With r2SCAN0, we obtain for neutral V_Zn in Hg2ZnO3 (Cmc21) (simulation box of 36 atoms) a computed widest gap near the Fermi level of 1.083 eV, a computed gap between filled and empty levels of 1.083 eV and a largest spin moment on one atom of 0.709 μB.

With HISS, we obtain for Sb_Y in scheelite-type YVO4 (1 of 4 replaced) a computed widest gap near the Fermi level of 3.703 eV and a computed gap between filled and empty levels of 3.703 eV. Measurements on undoped YVO4 (zircon, I41/amd) find a band gap of 3.8 eV (single crystal, optical absorption and reflectance).

Calculations on C_Si in Mg2SiO4 (P-3m1) (1 of 4 replaced) with HSE06 yield a computed widest gap near the Fermi level of 6.436 eV and a computed gap between filled and empty levels of 6.436 eV. Measurements on undoped Mg2SiO4 (forsterite, Pnma) find a band gap of 8.7 eV (300 K, normal-incidence specular reflectance).

With HSE06, we obtain for Ba_Sr in SrBi2O6 (P-31m) (1 of 6 replaced) a computed widest gap near the Fermi level of 2.757 eV and a computed gap between filled and empty levels of 2.757 eV. Measurements on undoped SrBi2O6 (P-31m) find an optical gap of 2.0 eV (diffuse reflectance).

With B3PW91, we obtain for In2ZrSe3 (P21/m) a computed widest gap near the Fermi level of 0.578 eV and a computed gap between filled and empty levels of 0.578 eV.

With HSE06, we obtain for Sr substituting for Ca (site 1 of 3) in Ca6Si2O (P21/c) (1 in 24) a computed widest gap near the Fermi level of 0.767 eV and a computed gap between filled and empty levels of 0.767 eV.

Calculations on CdI2-type SiS2 (P-3m1) with GW (G0W0 from r2SCAN) yield a computed widest gap near the Fermi level of 2.558 eV and a computed gap between filled and empty levels of 2.558 eV.

Calculations on S_I in Cs2LiCrI6 (P-3m1) (1 of 18 replaced) with r²SCAN yield a computed widest gap near the Fermi level of 0.741 eV and a computed gap between filled and empty levels of 0.741 eV.